Calculated properties

crystal; symmetry; case; experimental value; functional; average volume per atom [Å^3/atom]
trigonal Co4MnO5; P3m1, trigonal; -; -; PBE+U; 13
rhombohedral InGaO3; R3c, rhombohedral; +1.5% (0001) biaxial strain; unstrained InGaO3 (P63/mmc): volume = 11.42 Å³/atom (diffraction); PBE; 12
hexagonal WAs; P6_3mc, hexagonal; -; -; PBEsol; 17
trigonal Nb2HfCN2; P3m1, trigonal; -1% (11-20) biaxial strain; -; r2SCAN; 11
rhombohedral ordered HgS0.25Se0.25Te0.5; R3m, rhombohedral; -; -; Stillinger-Weber (force field); 30
rhombohedral Mg6CdSe3Te4; R3m, rhombohedral; -; -; r2SCAN; 31
tetragonal HgLa4CaSe8; I-4, tetragonal; -; -; PBE; 27
rhombohedral ZrAl2SrO6; R32, rhombohedral; under 4 GPa pressure; -; PBEsol; 10
rock-salt GeSe; Fm-3m; -; GeSe (Pnma): volume = 22.57 Å³/atom (diffraction); PBEsol; 22
TiSiO4; C2; -1% biaxial strain in the (001) plane; -; PBEsol; 20
LaYO3; P3m1; -; -; SevenNet-l3i5 (machine-learned potential); 15
MnGa4; Im-3m; -2% uniaxial strain along [110]; -; CHGNet 0.3.0 (machine-learned potential); 18
SrAl2HfO6; Imm2; -4.5% uniaxial strain along [100]; -; PBE; 10
tetragonal Ni3Co3Fe2; P4mm, tetragonal; -; -; EAM (force field); 11
B4 magnesium oxide; -; -; MgO (Fm-3m): volume = 9.34 Å³/atom (diffraction); SevenNet-l3i5 (machine-learned potential); 12
cubic BaFI; F-43m, cubic; under 4 GPa pressure; BaFI (P4/nmm) at ambient pressure: volume = 28.74 Å³/atom (diffraction); PBE; 33
monoclinic ordered Ta0.5Nb0.5As0.5P0.5; Cm, monoclinic; uniaxial [010] strain of -2.4%; -; r2SCAN; 17
MgSnO2; P4/nmm; -; -; PET-MAD-S 1.6 (machine-learned potential); 15
GeSi5N8; Pm; +1% uniaxial strain along [100]; -; GFN1-xTB (tight binding); 12
rhombohedral CuScO2; -; uniaxial [0001] strain of +2.4%; unstrained CuScO2 (R-3m): volume = 12.75 Å³/atom (diffraction); PET-OMAD-S (machine-learned potential); 13
Au2In3Sb; R3m; -1.5% biaxial strain in the (0001) plane; -; PET-OMAD-S (machine-learned potential); 24
rhombohedral CuAl; R-3m, rhombohedral; -1% (0001) biaxial strain; unstrained CuAl (C2/m): volume = 14.03 Å³/atom (diffraction); EAM (force field); 13
monoclinic Zn3Mg3SSe5; Cm, monoclinic; +1.5% (001) biaxial strain; -; r2SCAN; 24
orthorhombic TiSi3O8; Cmmm, orthorhombic; -0.8% (100) biaxial strain; -; PET-OMAD-S (machine-learned potential); 8